Benchmark for ThIr3B2 (P6/mmm)

Lattice constant c. Measurements give 3.23 Å (CeCo3B2 type). Calculations give 3.232 Å with r²SCAN.

Band gap. In the lab it is 0 eV (hP6 (CaCu5 type), a metal, no gap). Calculations give 0.00 eV with rSCAN, 0.00 eV with optB88-vdW, 0.00 eV with PBE, 0.00 eV with PBEsol, 0.00 eV with r²SCAN, 0.00 eV with r2SCAN+rVV10 and 0.00 eV with LDA.

Volume. In the lab it is 13.84 Å³/atom (diffraction). Calculations give 13.94 Å³/atom with r²SCAN, 13.94 Å³/atom with PET-MAD-S 1.6 (machine-learned potential), 13.83 Å³/atom with r2SCAN+rVV10, 13.47 Å³/atom with LDA, 14.07 Å³/atom with PBE and 13.68 Å³/atom with PBEsol.